First-principles data

Co4Cu3PtNi6 (space group P1) | EAM (force field) | volume: 11 Å3/atom
Mg3BeCd2Se6 (space group P1) | r2SCAN | volume: 25 Å3/atom
BaSrCl4 (space group R-3m) | PBEsol | volume: 29 Å3/atom
MnSnSe4 (space group P2/m) | rVV10 | volume: 25 Å3/atom
PuCu2Si2 (space group I4/mmm) | r2SCAN (remark: not the ground state) | volume: 16 Å3/atom
Nb3MoCN2 (space group Immm) | r2SCAN | volume: 12 Å3/atom
CoNi2Cu2 (space group I4mm) | PBEsol | volume: 11 Å3/atom
K2PdCd2Cl8 (space group C2/m) | PBEsol | volume: 25 Å3/atom
Ag2Zn2Sn (space group P4/mbm) | PBEsol | volume: 18 Å3/atom
CsRb2Ag3As2 (space group R-3m) | LDA | volume: 28 Å3/atom
Y2Zn3 (space group Cmcm) | PBEsol | volume: 21 Å3/atom
BaMgSi (space group Pnma) | LDA | volume: 26 Å3/atom; vs experimental value: BaMgSi (P4/nmm): volume = 27.88 Å³/atom (diffraction)
Mg2Ge (space group P-62m) | MACE-MPA-0 (machine-learned potential) | volume: 20 Å3/atom
Ba3Au4 (space group Immm) | MACE-MPA-0 (machine-learned potential) | volume: 33 Å3/atom
ZrPd6In (space group P4/mmm) | r2SCAN | volume: 16 Å3/atom
BaInSnH (space group P3m1) | r2SCAN | volume: 27 Å3/atom
Mg2Cd4Se5Te (space group Cm) | HSE06 | volume: 29 Å3/atom
YNbSi (space group I4/mmm) | PBEsol | volume: 20 Å3/atom
TiWCoRu5Al4 (space group Pmm2) | PBEsol | volume: 13 Å3/atom
TaCo8 (space group I4/mmm) | r2SCAN+rVV10 | volume: 11 Å3/atom
Ag4Au5Cu6 (space group R3) | PET-MAD-S 1.6 (machine-learned potential) | volume: 16 Å3/atom
NiTi (space group Pnma) | MEAM (force field) | volume: 13 Å3/atom; vs experimental value: NiTi (P21/m): volume = 13.73 Å³/atom (diffraction)
Rb2CaZn2Se4 (space group C2/m) | r2SCAN | volume: 28 Å3/atom
Sr2Ni2SnSi3 (space group Cm) | HSE06 | volume: 20 Å3/atom